K2Sn2O3 (R-3m): theory against experiment

Lattice constant a: lab: 6.001 Å (single crystal, single-crystal X-ray diffraction) | calculated: DFT-LDA 5.924 Å
Volume: lab: 21.28 Å³/atom (diffraction) | calculated: DFT-LDA 19.89 Å³/atom; HSE06+D3 20.19 Å³/atom; DFT (PBEsol) 21.27 Å³/atom
Lattice constant c: lab: 14.327 Å (rhombohedral, X-ray diffraction) | calculated: DFT-LDA 13.74 Å